Simulation summary

Task: estimate the PBE result for Fe2TiO5 [Cmc21] (-3% uniaxial strain along [100]).
Answer: volume 11.6 Å³ per atom
Measurements on unstrained Fe2TiO5 (C2/c) find a volume of 10.43 Å³/atom (diffraction).

Task: estimate the PBEsol result for CuAu-ordered GaAlN2 [P-4m2] (+3% biaxial strain in the (110) plane, other dimensions held).
Answer: energy relative to the unstrained cell 24.43 meV/atom and mean in-plane stress, positive in tension 11.42 GPa

Q: What does PBEsol give for Al3 In1 O8 Zn2 [R-3m, rhombohedral] (at 8 GPa)?
A: The calculated smallest direct gap is 3.113 eV.

Task: estimate the PBE result for Li [Fm-3m, cubic].
Answer: density of states within about 0.4 eV of the Fermi level 0.474 states/eV per atom

Q: What does PET-OMAD-S (machine-learned potential) give for Al8 As4 N1 Sb3 [P3m1, trigonal]?
A: The volume is 23.3 Å³ per atom.

Task: estimate the PBEsol result for thorianite (ThO2) (+2% biaxial strain in the (001) plane) (remark: without LO-TO splitting).
Answer: highest zone-center phonon frequency 461 cm⁻¹
In experiments on unstrained ThO2 (Fm-3m), the highest zone-centre phonon is 465.7 cm⁻¹ (Raman).

Task: estimate the r2SCAN result for ordered Ta0.5Nb0.5Bi [Imm2, orthorhombic].
Answer: bulk modulus 120 GPa

Task: estimate the PBE result for Ag2 Cu1 Sn1 [Pmn2_1, orthorhombic].
Answer: volume 18.1 Å³ per atom

Task: estimate the MACE-MPA-0 (machine-learned potential) result for Ba1 Cd2 P1 Sb1 [P3m1, trigonal].
Answer: bulk modulus 44 GPa

Q: What does PBEsol give for ordered Ge0.5Si0.5O2 [Cmmm, orthorhombic] (-2.4% uniaxial strain along [001])?
A: The lattice constant a is 6.117 Å, the lattice constant b is 6.172 Å, the lattice constant c is 2.718 Å, the density is 5.331 g/cm³, the mean distance to the nearest neighbour is 1.801 Å and the shortest distance from Ge to its first shell of neighbours is 1.841 Å.

Task: estimate the MACE-MPA-0 (machine-learned potential) result for Cu1 O2 Sn1 [P4mm, tetragonal] (remark: doubtful: it includes the strain energy of another functional's geometry).
Answer: formation energy -0.95 eV per atom

Task: estimate the PET-OMAD-S (machine-learned potential) result for Ag2 Br1 Cl3 Na2 [Pmm2, orthorhombic] (+1.6% biaxial strain in the (001) plane).
Answer: energy relative to the unstrained cell 1.832 meV/atom and mean in-plane stress, positive in tension 0.825 GPa

Task: estimate the PBEsol result for Co2 Si2 Zr1 [I4/mmm, tetragonal].
Answer: formation energy -0.89 eV per atom

Task: estimate the PBEsol result for LaB2O4Cl [P-1] (at 12 GPa).
Answer: volume 11.7 Å³ per atom
In the lab, LaB2O4Cl (P-1) at ambient pressure shows a volume of 13.53 Å³/atom (diffraction).

Q: What does PBEsol give for NbNi9Ga2 [P4/mmm] (-1% biaxial strain in the (001) plane)?
A: The lattice constant a is 3.540 Å, the lattice constant c is 10.70 Å, the density is 9.418 g/cm³, the mean distance to the nearest neighbour is 2.492 Å, the shortest distance from Nb to its first shell of neighbours is 2.503 Å and the longest distance from Nb to its first shell of neighbours is 2.539 Å.

Task: estimate the MACE-MPA-0 (machine-learned potential) result for ScTiCu2 [P4/mmm].
Answer: volume 16.0 Å³ per atom

Q: What does PET-MAD-S 1.6 (machine-learned potential) give for Al1 Ga1 In4 P6 [P3m1, trigonal]?
A: The formation energy is -0.42 eV per atom.

Task: estimate the PBE result for Au5 Ta6 V4 [P4_2/mnm, tetragonal].
Answer: net magnetic moment 0.00 μB per atom

Task: estimate the r2SCAN result for 4H-ZnS [P63mc].
Answer: formation energy -0.98 eV per atom
In the lab, ZnS (phase not stated) shows a formation enthalpy of -49.17 kcal/mol, or -1.066 eV/atom (298 K).

Task: estimate the HSE06@PBE result for Al1 F8 K4 Li1 [C2/m, monoclinic].
Answer: calculated band gap 7.88 eV

Task: estimate the HSE06 result for Hf1 O6 Pb2 Ti1 [P4/mmm, tetragonal].
Answer: calculated band gap 2.84 eV

Q: What does PBEsol give for Hf1 Nb1 O8 Zr2 [P2/m, monoclinic]?
A: The density is 7.607 g/cm³, the mean distance to the nearest neighbour is 2.158 Å, the lattice constant a is 6.142 Å, the lattice constant b is 3.561 Å, the lattice constant c is 6.154 Å and the β of the conventional cell is 109.3 °.

Task: estimate the PBE result for TiWO4 [Cmmm].
Answer: formation energy -2.40 eV per atom

Q: What does PBEsol give for Al1 Ga1 N1 Sb1 [Pmm2, orthorhombic]?
A: The density is 5.277 g/cm³, the mean distance to the nearest neighbour is 2.133 Å, the lattice constant a is 3.189 Å, the lattice constant b is 3.985 Å, the lattice constant c is 5.756 Å and the mean distance from the N site to its 4 nearest neighbours is 1.988 Å.

Task: estimate the PET-OMat-S (machine-learned potential) result for Hf4ZrTa5Si6 [P3] (+2.4% biaxial strain in the (0001) plane).
Answer: energy relative to the unstrained cell 20.87 meV/atom and mean in-plane stress, positive in tension 7.654 GPa

Task: estimate the MACE-MPA-0 (machine-learned potential) result for ordered Mg0.75Zn0.25Se [P4/mmm, tetragonal].
Answer: elastic constant C44 41.04 GPa, Poisson's ratio (Hill average) 0.236, longitudinal speed of sound in a polycrystal 5.045 km/s, transverse speed of sound in a polycrystal 2.965 km/s and elastic Debye temperature 357.8 K

Q: What does LAK give for ordered In0.125Al0.875N [P3m1, trigonal] (on the lattice of GaAl7N8)?
A: The mean electron effective mass is 0.69 electron masses.

Task: estimate the PBE0 result for ordered Sn0.5Si0.5C [P3m1, trigonal].
Answer: calculated smallest direct gap 3.732 eV

Task: estimate the PET-OMAD-S (machine-learned potential) result for Bi1 Li6 P1 [P-6m2, hexagonal] (-0.75% biaxial strain in the (0001) plane) (remark: without LO-TO splitting).
Answer: highest zone-center phonon frequency 477 cm⁻¹

Q: What does PBEsol give for chalcopyrite CdSiAs2 [I-42d]?
A: The formation energy is -0.09 eV per atom.
As measured, it has a formation enthalpy of -74.5 kJ/mol.

Q: What does r2SCAN give for Mo2 O7 Pb3 [I4/mmm, tetragonal]?
A: The density of states within about 0.4 eV of the Fermi level is 0.416 states/eV per atom.

Q: What does PBE give for Hf2 Hg1 N2 [P4mm, tetragonal]?
A: The density is 10.08 g/cm³, the mean distance to the nearest neighbour is 2.195 Å, the lattice constant a is 4.232 Å, the lattice constant c is 5.388 Å and the mean distance from the Hf site to its 4 nearest neighbours is 2.163 Å.